First-principles data

SevenNet-l3i5 (machine-learned potential) predicts that SnSi₁₁ (space group No. 8) (+3% (001) biaxial strain) has a total energy per atom referenced to zero strain of 15.63 meV per atom and a mean biaxial stress (tension positive) of 3.801 GPa.

PBE+D3(BJ) gives demicheleite-(Br) (BiSBr) (space group Pnma) a computed direct gap E_g,dir of 1.979 eV. Measurements on BiSBr (Pnma) find a smallest direct gap of 2.03 eV (film, photothermal deflection spectroscopy).

PBEsol gives ZrGeSi₂O₈ (space group No. 5) (C2 ordering, 100% unlike pairs) a cell volume per atom of 17 A^3/atom.

PBEsol gives Nb₄AsP₃ (space group No. 5) (uniaxial strain ∥ [010]: +3%) (remark: doubtful) an electronic density of states near the Fermi level (within about 0.2 eV) of 0.145 states/eV per atom.

PBE gives Ta5VC6 (space group P-3m1) (-1.5% uniaxial strain along [11-20]) an electronic density of states near the Fermi level (within about 0.4 eV) of 0.364 states/eV per atom, a total energy per atom referenced to zero strain of 3.829 meV per atom and an axial stress under uniaxial loading (tensile positive) of -7.332 GPa.

PET-MAD-S 1.6 (machine-learned potential) predicts that SnSi₂ (space group No. 164) has a bulk elastic modulus of 65 GPa.

PBE predicts that a two-dimensional crystal of Sn₂PtS₄Se₂ (biaxial in-plane strain ε = -0.8%) has a computed bandgap of 1.4 eV.

MACE-MPA-0 (machine-learned potential) predicts that ZnCdSnO₃ (space group No. 99) (remark: doubtful: it includes the strain energy of another functional's geometry) has an enthalpy of formation of -1.1 eV/atom.

MACE-MPA-0 (machine-learned potential) gives Ba2SrZr3O9 (space group P-3m1) a bulk elastic modulus of 152 GPa.

PBE gives Pb₂BiTaO₆ (space group No. 123) a cell volume per atom of 16 A^3/atom.

PBEsol gives HfSn₃O₈ (space group No. 47) a conduction-band effective mass of 0.25 m₀.

HSE06 gives Si₄Ge₃Sn (space group No. 6) (+2% (001) biaxial strain) (remark: doubtful: the step to a band edge, which was taken from another method's bands, may not hold here) a computed direct gap E_g,dir of 0.701 eV.

LDA gives AuVC₂O₆ (space group No. 148) (remark: doubtful) an enthalpy of formation of -1.5 eV/atom.

PBE gives Sn₂Si₆C₇Ge (space group No. 156) (+2.4% (0001) biaxial strain) (remark: doubtful) a total energy per atom referenced to zero strain of 14.10 meV per atom.

RPBE predicts that MoTiN₂ (space group No. 123) (lattice parameters set to ZrTiN₂ values) has an electronic density of states near the Fermi level (within about 0.2 eV) of 0.771 states/eV per atom and a mean carrier speed at the Fermi energy of 4.392 10⁵ m/s.

GFN1-xTB (tight binding) gives In₃PAs₂ (space group No. 119) a C44 of 21.44 GPa, a ν_H of 0.366, a calculated Vickers hardness (empirical relation) of 2.546 GPa, an aggregate compressional wave velocity V_P of 3.887 km/s, a shear sound speed (polycrystalline) of 1.787 km/s and an elastic-constant Debye temperature T_D of 198.5 K.